Calculated properties

ilmenite-type lithium niobate (R$\bar{3}$, no. 148) by r²SCAN → computed bandgap 4.42 eV; vs observed: LiNbO3 (R3c): optical gap = 3.83 eV (optical absorption)
L21 AlCu$_{2}$Sc by r²SCAN → volume increase of the Li-filled structure relative to the unfilled host 116.7 %, average open-circuit voltage (OCV) for Li insertion -0.28 V, mean binding energy of lithium atoms in the host's interstices -0.28 eV, number of Li atoms inserted per formula unit 4, energy of the Li-filled structure relative to competing phases 139 meV/atom
Rh4Zn3As (Im-3m) by r2SCAN+rVV10 → density ρ 10.69 g/cm³, energy above the lowest-energy combination of other phases 28 meV/atom, atomization energy per atom 4.41 eV per atom, DOS(E$_{F}$) 0.23 per eV per atom
tetragonal Al$_{2}$MgSiN$_{4}$ (I$\bar{4}$2m, no. 121) by derived from diffusion Monte Carlo on cohesion (with LDA's fixed nodes) and from the RPA on formation and cohesion (on r2SCAN's orbitals) → RPA underestimate of E$_{coh}$ 0.23 eV per atom
orthorhombic GaFe$_{3}$Si$_{2}$ (P2$_{1}$2$_{1}$2$_{1}$, no. 19), double counting: fixed, bands: pbesol, kelvin: 600 by PBEsol+DMFT at 600 K with a fixed double counting → spectral weight on magnetic ions normalised to the total at the poorer edge of the DMFT energy gap, assigned 0 if there is no gap or a broad band sets it 0.00 %, mean persistent Fe moment (DMFT) 0.60 μ_B
Ni8GeSi2 (Immm) by r²SCAN → total magnetic moment per atom 0.00 Bohr magnetons per atom
orthorhombic MnCoSi (Pnma) by PBEsol+DMFT at 600 K with a fixed double counting → spectral weight on magnetic ions normalised to the total at the poorer edge of the DMFT energy gap, assigned 0 if there is no gap or a broad band sets it 0.00 %
Ag3Hf2F14 (P-1), transition: Néel by HSE06 fit to orders → θ$_{CW}$ (HSE06, fit to magnetic configurations) -233 K
RbCu2VS4 (Ama2) by r²SCAN → energy change ΔE on losing sulfur as a solid 1.13 eV per S atom, mass fraction released as S in the first step 10.9 %
D019 Co$_{3}$W (P6$_{3}$/mmc, no. 194), (10$\bar{1}$0) facet by r²SCAN → work function 4.73 eV
CaRh5As3 (Cmcm), (113) surface by r²SCAN → surface formation energy 1.26 J m⁻²
Mn2GaC MAX phase (P63/mmc) by r2SCAN+DMFT at 600 K with a fixed double counting, paramagnetic → PM-state E$_{gap}$ (DMFT) 0.0 eV, largest unscreened (instantaneous) local moment along one axis within DMFT 2.38 μ_B